DFT results

We ran HSE06 hybrid DFT on B2O2NH (Cc) and found that its theoretical E_g is 7.81 eV.
Measurements on RbBiF6 (R-3) find a volume of 16.93 Å³/atom (diffraction). When RbBiF6 (P312) is calculated with HSE06 hybrid DFT, the atomic volume is 23.7 Å³ per atom.
We ran HSE06 hybrid DFT on Cs3LaBi2 (Ibam) and found that its theoretical E_g is 1.09 eV.
As measured, BaAlF5 (P212121) has a density of 4.53 g/cm³ (α, orthorhombic, powder). We ran r2SCAN meta-GGA on α-BaAlF5 and found that its calculated density is 4.44 g cm⁻³, its E_hull (compound itself excluded from the hull) is 15 meV atom⁻¹ and its cohesive energy (E_coh) is 5.49 eV per atom.
When Sc3Cr2Si3 (Cmcm) is calculated with r2SCAN meta-GGA, the atomic volume is 17.4 Å³ per atom.
We ran a learned potential, on a structure that the potential relaxed and DFT didn't on KSbTe2 (Cc) and found that its MLIP-relaxed volume (no DFT relaxation) is 39.66 Å³ per atom, its MLIP formation energy (MLIP-relaxed structure, no DFT relaxation) is -0.522 eV per atom and its MLP-predicted formation energy with respect to competing phases for a structure relaxed by the MLP only, without DFT is 52 meV atom⁻¹.
We ran r²SCAN+rVV10 on BaRuP (P4/nmm) and found that its ΔH_f is -0.97 eV per atom.
When Au4Al (I4/m) is calculated with DFT (PBE), the rigidity modulus is 18 GPa and the modulus of elasticity is 51 GPa.
When K2PtSb2 (Cmmm) is calculated with r2SCAN meta-GGA, the calculated density is 5.35 g cm⁻³, the E_hull (compound itself excluded from the hull) is 39 meV atom⁻¹, the cohesive energy (E_coh) is 3.05 eV per atom and the density of states at the Fermi energy is 0.60 per eV per atom.
We ran r2SCAN meta-GGA on Tl7CuF9 (C2/m) and found that its theoretical direct band gap is 1.36 eV.
We ran r²SCAN+rVV10 on PF3·H2O (P2_1) and found that its calculated density is 2.09 g cm⁻³, its E_hull (compound itself excluded from the hull) is 96 meV atom⁻¹ and its cohesive energy (E_coh) is 3.84 eV per atom.
Measurements on BaCO3 (Pnma) find a density of 4.3 g/cm³ (synthetic). When BaCO3 (Pmmn) is calculated with r²SCAN+rVV10, the calculated density is 5.04 g cm⁻³, the E_hull (compound itself excluded from the hull) is 28 meV atom⁻¹ and the cohesive energy (E_coh) is 6.16 eV per atom.
We ran r²SCAN+U on Li2Mn2(SO4)3 (Cm) and found that its calculated density is 2.89 g cm⁻³ and its E_hull (compound itself excluded from the hull) is 19 meV atom⁻¹.
When Ni(NH3)2Cl2 (C2/m) is calculated with HSE06+D3, the atomic volume is 10.3 Å³ per atom.
When TaRh3H (Pm-3m) is calculated with r2SCAN meta-GGA, the calculated density is 13.60 g cm⁻³, the E_hull (compound itself excluded from the hull) is 14 meV atom⁻¹, the cohesive energy (E_coh) is 5.83 eV per atom and the density of states at the Fermi energy is 0.57 per eV per atom.
When NdMnNiGe2 (P4_2/mmc) is calculated with r2SCAN meta-GGA (remark: 4f moments left out), the site magnetic moment (max.) is 3.55 μ_B, the μ_0M_s is 0.00 T, the spin polarization ratio at the Fermi energy (absolute value) is 0.0 % and the energy gain of the FM state over the most stable alternative spin configuration is -63 meV per magnetic atom.
When EuBiS2F (P4/nmm) is calculated with r2SCAN meta-GGA, the ΔH_f is -1.99 eV per atom.
In the lab, HfBe2 (P6/mmm) shows a density of 8.322 g/cm³ (X-ray density). When HfBe2 (P6/mmm) is calculated with r2SCAN meta-GGA, the calculated density is 8.33 g cm⁻³, the E_hull (compound itself excluded from the hull) is 3 meV atom⁻¹, the cohesive energy (E_coh) is 4.85 eV per atom and the density of states at the Fermi energy is 0.49 per eV per atom.
We ran r²SCAN+rVV10 on PbSnTe2 (Pmc2_1) and found that its atomic volume is 33.0 Å³ per atom.
When Ba3Nb2Tc2O12 (P4/mmm) is calculated with r2SCAN meta-GGA, the atomic volume is 13.6 Å³ per atom.
We ran DFT (PBE) on PbThCl6 (R-3) and found that its calculated density is 3.88 g cm⁻³, its E_hull (compound itself excluded from the hull) is 6 meV atom⁻¹ and its cohesive energy (E_coh) is 4.06 eV per atom.
When ZnP2O6 (C2) is calculated with DD-r²SCANH with spin-orbit coupling, the difference between the lowest direct and fundamental band gaps (E_dir − E_g) in DD-r2SCANH is 0.03 eV.
When SbAs (R3m) is calculated with r2SCAN meta-GGA, the net magnetization is 0.00 μB/atom.
When AgHgOI (I2_12_12_1) is calculated with r²SCAN+D4, the calculated density is 7.52 g cm⁻³.